MgGeAs2 in I-42d; DFT-r2SCAN; calculated least direct gap 1.22 eV
CsBO₂ in R-3c, #167; DFT-HSE06; calculated least direct gap 5.50 eV
Zn₄B₆O₁₃ in I-43m, #217; DFT-HSE06; calculated least direct gap 5.62 eV; density 4.26 g/cm³; energy above competing phases -31 meV/atom [expt.: band gap = 5.71 eV (UV cutoff edge in transmission)]
Ag₂BeSiSe₄ in I-4, #82; DFT-HSE06; calculated least direct gap 2.44 eV; calculated band gap with spin-orbit coupling 2.39 eV
Sr3GeO5 in I4/mcm; DFT-r2SCAN; calculated least direct gap 3.43 eV
cesium yttrium selenide CsYSe₄ in P4/nbm, #125; DFT-HSE06; calculated least direct gap 1.97 eV; calculated band gap with spin-orbit coupling 1.27 eV
ordered MgSn₀.₅Ge₀.₅N₂ in Pc, #7; DFT-HSE06; calculated least direct gap 3.08 eV; calculated band gap with spin-orbit coupling 3.08 eV
P₄O₆ in Fd-3m, #227, NSP calculation; DFT-r2SCAN; calculated least direct gap 4.56 eV
Ga2Te3 in Imm2; DFT-HSE06; calculated least direct gap 1.15 eV; calculated band gap with spin-orbit coupling 0.95 eV [expt.: Ga2Te3 (defect zincblende, F-43m): band gap = 1.35 eV]
ZnAlAsSe in R3m, #160; DFT-HSE06; calculated least direct gap 2.43 eV; calculated band gap with spin-orbit coupling 2.32 eV
YSbSe₃ in P2₁/m, #11; HSE06+D3; calculated least direct gap 1.65 eV; calculated band gap with spin-orbit coupling 1.18 eV; density 5.57 g/cm³; energy above competing phases 55 meV/atom
Sr2La2O5 in Cc; DFT-HSE06; calculated least direct gap 5.46 eV; density 6.28 g/cm³; energy above competing phases 102 meV/atom
La2Sn2O7 in Fd-3m; DFT-HSE06; calculated least direct gap 4.39 eV; calculated band gap with spin-orbit coupling 4.37 eV [expt.: optical gap = 3.93 eV (cubic, hydrothermal powder, 13 nm crystallites, from absorption edge, UV-vis diffuse reflectance)]
Hg₆Si₂O₇ in C2/m, #12; DFT-r2SCAN; calculated least direct gap 2.11 eV
Cu₄SiP₈ in I4₁/a, #88; DFT-HSE06; calculated least direct gap 2.05 eV
lanthanum silver tin sulfide La₃AgSnS₇ in P6₃, #173; DFT-HSE06; calculated least direct gap 3.06 eV; calculated band gap with spin-orbit coupling 2.92 eV